According to r2SCAN+U, NaLi₃MoO₅ [P1̄, No. 2] has a density of 3.64 g/cm³ and an energy above competing phases of 40 meV/atom.
According to r²SCAN, Sr₆Mn₂TiGe₃O₁₈ [P4mm, No. 99] has a density of 5.92 g/cm³, an energy above competing phases of 45 meV/atom and a cohesive energy of 5.49 eV/atom.
At the Boltzmann equation in r2SCAN level, KMgBi [P4/nmm, No. 129] (temperature: 300) shows a mean lattice thermal conductivity at 300 K by the Boltzmann equation in r2SCAN of 2.83 W/(m K), a lattice thermal conductivity in its worst direction at 300 K by the Boltzmann equation in r2SCAN of 1.03 W/(m K), a ratio of the best direction's lattice thermal conductivity to the worst's at 300 K by the Boltzmann equation in r2SCAN of 3.63, a mean width of the phonons, as a share of their frequency, at 300 K by the Boltzmann equation in r2SCAN of 1.60 % and a share of the lattice thermal conductivity that is tunnelling between modes at 300 K by the Boltzmann equation in r2SCAN of 2.00 %. In experiments on KMgBi (P4/nmm), the thermal conductivity is 3.4 W/(m K) (single crystal, in the basal plane, 300 K, steady-state heater and sink).
According to GGA-PBEsol, the (112) surface of Ba₅Pt₂Ga₂O₅ [I4/mmm, No. 139] has a surface energy of 0.65 J/m2.
At the r²SCAN level, La₂₃TcO₂₅(O₂)₁₁F [Pm, No. 6] shows a density of 6.07 g/cm³, an energy above competing phases of 75 meV/atom and a cohesive energy of 6.28 eV/atom.
According to r2SCAN+rVV10, Co₃SbAs₂ [Pnma, No. 62] has a net moment of 0.19 μB/atom.
At the r2SCAN+rVV10 level, Mg₂GeTe₄ [Fd3̄m, No. 227] shows a density of 5.06 g/cm³, an energy above competing phases of 131 meV/atom, a cohesive energy of 3.02 eV/atom and a states at Fermi level of 0.30 per eV per atom.
At the r2SCAN+U level, Ba₈MgMn₃O₁₂ [Pm, No. 6] shows a shear modulus of 35 GPa and a Young's modulus of 91 GPa.